Computed values

Compound & Symmetry & System & Method & Remark & Result & lab value \\
\hline
CdZn3Se4 & R3m & +2.4% biaxial strain in the (11-20) plane & hybrid DFT (HSE06) & - & calculated bandgap energy 1.59 eV & CdZn3Se4 (alloy, F-43m): band gap 2.46 eV (film, 15 K, photoluminescence) \\
Pb4Mg3Se2Te5 & R3m & - & DFT (r2SCAN) & - & calculated minimum direct band gap 1.135 eV & - \\
anatase O$_2$Ti & No. 141 & uniaxial [100] strain of +1.5% & PBEsol+U & without LO-TO splitting & highest-frequency Γ mode without LO–TO splitting 640 1/cm & unstrained O2Ti (anatase, I41/amd): highest zone-centre phonon 639 cm⁻¹ (powder, Raman) \\
Fr2Ag5AuS4 & C2/m & - & DFT (r2SCAN) & - & formation enthalpy -0.54 eV per atom & - \\